Calculated properties

r2SCAN meta-GGA gives NiAgIn4 (space group P4/mmm) (at 6 GPa) a volume of 20.2 Å³ per atom. r2SCAN meta-GGA gives SrLaGa4 (space group I-4m2) a product of resistivity and electron mean free path along the c direction of 26.63 10⁻¹⁶ Ω m². DFT (PBEsol) predicts that Al5As4Sb (space group I-4) (+0.8% uniaxial strain along [001]) (remark: without LO-TO splitting) has a top zone-centre optical mode of 346 cm^-1. MACE-MPA-0 (machine-learned potential) predicts that CuHfNbRu (space group Pmmm, #47) has a bulk modulus K of 145 GPa. r²SCAN+rVV10 predicts that Nb₃Ti (space group Immm, #71) has a volume of 17.6 Å³ per atom. HSE12s+SOC gives cubic perovskite BaMoO₃ (space group Pm3̄m, #221) (-1% axial strain in the [111] direction) a volume of 12.8 Å³ per atom. r2SCAN meta-GGA predicts that MgNSc₃ (space group Pm3̄m, #221) has a near-Fermi-level density of states (DOS, window half-width ≈ 0.2 eV) of 0.923 states/eV per atom. DFT (PBEsol) gives AlAs₃GaIn (space group P3m1, #156) (remark: without LO-TO splitting) a top zone-centre optical mode of 358 cm^-1. MACE-MPA-0 (machine-learned potential) predicts that CoFe₃Mn₂ (space group P4/mmm, #123) has a volume of 11.1 Å³ per atom. r2SCAN meta-GGA predicts that Mn2CoSn (space group F-43m) (-2% biaxial strain in the (111) plane) has a lowest zone-center optical phonon frequency (negative if imaginary) of 133.4 cm^-1. HISS predicts that CaGaLa₂ (space group P4mm, #99) has a calculated E_gap of 0.00 eV. r2SCAN meta-GGA gives PSrZn₂ (space group I4̄m2, #119) (with the lattice vectors of SrAu₂P) a ρ_0λ within the basal plane of 18.51 10⁻¹⁶ Ω m² and a product of resistivity and electron mean free path along the c direction of 29.21 10⁻¹⁶ Ω m². r2SCAN meta-GGA predicts that Mg2TiAl (space group P4/mmm) has a calculated density of 2.796 g cm⁻³, a mean nearest-neighbor separation of 2.891 angstrom, a unit-cell edge length a of 4.088 angstrom, a unit-cell parameter c of 4.387 angstrom and a mean bond length between the Al site and its 12 nearest neighbours of 2.962 angstrom. r2SCAN meta-GGA predicts that InMg₂N₄P (space group Pmn2₁, #31) has a conduction-band effective mass of 0.29 mₑ. r2SCAN meta-GGA gives Au₂HgScSi₂ (space group P6̄m2, #187) a formation energy from the elements of -0.33 eV per atom. r²SCAN+D3(BJ) predicts that AsCl₃F₂Fr₂O (space group Cm, #8) has an orientationally averaged electronic relative permittivity ε_r,∞ of 2.570 and a n_avg (long-wavelength limit, mean over directions) of 1.603. r2SCAN meta-GGA gives Ge₂Si (space group P3m1, #156) (biaxially strained by -1.5% in the (0001) plane) an out-of-plane strain normal to (0001) of 0.520 %. HSE06 hybrid DFT gives ordered Al₀.₇₅In₀.₂₅Se (space group Pm3̄m, #221) a calculated E_gap of 0.00 eV. PET-OMat-S (machine-learned potential) predicts that δ-NbNi₃ (biaxially strained by +0.8% in the (010) plane) (remark: without LO-TO splitting) has a top zone-centre optical mode of 253 cm^-1. DFT (PBEsol) predicts that BiGa₂InP₂ (space group Cm, #8) (remark: without LO-TO splitting) has a top zone-centre optical mode of 352 cm^-1. mBEEF predicts that Br₃CsK₂ (space group P3̄m1, #164) has a hole effective mass (harmonic mean over directions) of 1.850 mₑ. r²SCAN+rVV10 predicts that Cu2Sb-type MnAlGe (space group P4/nmm) has a volume of 14.7 Å³ per atom. Experiment gives MnAlGe (P4/nmm) a volume of 15.15 Å³/atom (diffraction). SevenNet-0 (machine-learned potential) gives ClFLu₂O₆S₂ (space group Pm, #6) a volume of 17.8 Å³ per atom. r2SCAN meta-GGA gives CuHfPdPt (space group I4̄m2, #119) (biaxially strained by +1.6% in the (001) plane) a volume of 15.6 Å³ per atom.